Simulation summary

compound, symmetry, case, functional, remark, result, measured
Ti2PtAl, P4/mmm, -, r2SCAN meta-GGA, -, V/N 16 Å³ per atom, -
LaNi2Si2, I4/mmm, -, DFT-LDA, -, V/N 16 Å³ per atom, -
alpha-CsCl, Pm-3m, -, GW (G0W0@PBE), -, calculated energy gap 7.9 eV, band gap = 8.2 eV
tetragonal HfH2, -, -, GGA-PBEsol, -, bulk resistivity at room temperature 12 μΩ cm, -
TaWN2, P-6m2, -, GGA-PBEsol, -, D_calc 15.78 g cm⁻³; avg. NN distance r_NN 2.191 angstrom; unit cell dimension a 2.886 angstrom; c 5.729 angstrom; average nearest-neighbor distance at the 6-coordinate W site 2.185 angstrom, -
half-Heusler TiCoSb, -, +2.4% (001) biaxial strain, GGA-PBEsol, without LO-TO splitting, top zone-centre optical mode 263 cm-1, "unstrained TiCoSb (half-Heusler, F-43m): highest zone-centre phonon = 264 cm⁻¹ (300 K, Raman spectroscopy)"
BGaAl2N4, I-4, -, GGA-PBEsol, -, D_calc 4.218 g cm⁻³; avg. NN distance r_NN 1.726 angstrom; unit cell dimension a 4.233 angstrom; c 8.373 angstrom; average nearest-neighbor distance at the 4-coordinate B site 1.617 angstrom, -
Zr2ScB6, R-3m, -, PET-OMAD-S (machine-learned potential), -, E_form -1.0 eV per atom, -
SrCaCd4P4, C2/m, -, GGA-PBEsol, doubtful, static dielectric constant κ 22, -
B1 BaSe, -, at p = 1 GPa, PBEsol on HSE06 bands + spin-orbit coupling, -, "electron mobility (directional average, 300 K) 43.66 cm²/Vs", -
NbVSi, P3m1, -, PET-OMAD-S (machine-learned potential), -, minimum optical phonon frequency ω_min at the Γ point (imaginary modes negative) 192.3 cm-1, -
rock-salt NaBr, Fm-3m, at p = 6 GPa, GGA-PBEsol, -, unit cell dimension a 5.575 angstrom; D_calc 3.944 g cm⁻³; avg. NN distance r_NN 2.788 angstrom; shortest Na nearest-neighbour distance 2.788 angstrom; d_max from Na to its first coordination shell 2.788 angstrom; relative volume change -16.29 %, "NaBr (rock salt, Fm-3m) at ambient pressure: density = 3.203 g/cm³ (298 K, X-ray density); NaBr (rock-salt (B1), Fm-3m) at ambient pressure: a = 5.96 Å (298 K)"